Simulation summary

Ga (Cmce) by DFT-r2SCAN (remark: without LO-TO splitting) -> highest Γ-point phonon frequency 245 cm⁻¹; vs lab value: highest zone-centre phonon = 246 cm⁻¹ (Raman scattering)
trigonal indium gallium aluminum phosphide InGaAlP3 (P3m1, #156), uniaxial strain ∥ [1-100]: -2.25%, transverse dimensions constant by DFT-PBE (remark: without LO-TO splitting) -> highest Γ-point phonon frequency 429 cm⁻¹
orthorhombic cadmium tin sulfide CdSnS2 (Pmm2, #25), constrained to the PbSnS2 lattice by MACE-MPA-0 (machine-learned potential) (remark: without LO-TO splitting) -> highest Γ-point phonon frequency 207 cm⁻¹
delta-titanium dihydride by DFT-PBEsol (remark: without LO-TO splitting) -> highest Γ-point phonon frequency 1317 cm⁻¹
wurtzite magnesia, 6 GPa by DFT-PBEsol (remark: without LO-TO splitting) -> highest Γ-point phonon frequency 568 cm⁻¹; vs lab value: MgO (rocksalt, Fm-3m) at ambient pressure: highest zone-centre phonon = 401 cm⁻¹ (powder, IR absorption)
chalcopyrite magnesium silicon nitride by DFT-PBEsol (remark: without LO-TO splitting) -> highest Γ-point phonon frequency 868 cm⁻¹; vs lab value: MgSiN2 (wurtzite-derived orthorhombic, Pna21): highest zone-centre phonon = 1026 cm⁻¹ (powder, Raman)
cubic ordered Sn0.5Ge0.5 (F-43m, #216) by DFT (LDA) (remark: without LO-TO splitting) -> highest Γ-point phonon frequency 239 cm⁻¹
RuNi3CuAl5 (P4mm) by SevenNet-0 (machine-learned potential) (remark: without LO-TO splitting) -> highest Γ-point phonon frequency 341 cm⁻¹